First-principles data

* fersmite (calcium metaniobate), at the r2SCAN geometry: mTASK calculated electronic band gap 4.92 eV
* perovskite rubidium cobalt trifluoride: B3LYP calculated electronic band gap 4.86 eV
* weissbergite (thallium antimony disulfide), cell and ions relaxed in r2SCAN+rVV10: G0W0 from r2SCAN, plus r2SCAN's shift by spin-orbit coupling calculated electronic band gap 2.11 eV; vs measured: band gap = 1.42 eV (thermal gap, conductivity vs temperature)
* OsO₄ (osmium tetraoxide) (C2/c, No. 15): DFT-PBE calculated electronic band gap 3.60 eV
* lawrencite (iron dichloride) (R-3m, No. 166): hybrid DFT (HSE06) calculated electronic band gap 3.61 eV
* Ba3Dy2P4S16 (Pbcn), on the r2SCAN structure: PBE0 (remark: 4f levels left out) calculated electronic band gap 4.12 eV
* Cu3CdTi4O12 (Im-3): B3LYP calculated electronic band gap 3.22 eV
* HgCr₂S₄ (mercury thiochromite) (Fd-3m, No. 227), at the r2SCAN geometry: PBEsol-1/2 calculated electronic band gap 0.71 eV; vs measured: optical gap = 1.4 eV (optical absorption edge)
* Cs₂Sb (Pnma, No. 62): r2SCAN+rVV10 calculated electronic band gap 0.59 eV
* zinc aluminate spinel: B3LYP calculated electronic band gap 6.21 eV
* CsGeB3O7 (Pna21): r2SCAN0 calculated electronic band gap 7.98 eV; vs measured: band gap = 5.76 eV
* orthorhombic silicon(IV) selenide, cell and ions relaxed in r2SCAN+rVV10: r2SCANh calculated electronic band gap 2.64 eV; vs measured: SiSe2 (phase not stated): band gap = 2.4 eV
* SnP2S6 (R3): r2SCAN0 calculated electronic band gap 3.17 eV; vs measured: band gap = 2.3 eV (layered rhombohedral R3, single crystal, UV-Vis-NIR transmission)
* hexagonal lanthanum oxysulphide: SCAN calculated electronic band gap 3.36 eV
* antifluorite disodium telluride: r2SCAN-L calculated electronic band gap 2.57 eV
* NaBaP₃O₉ (P2₁2₁2₁, No. 19), at the r2SCAN geometry: DD-r2SCANH with spin-orbit coupling calculated electronic band gap 10.08 eV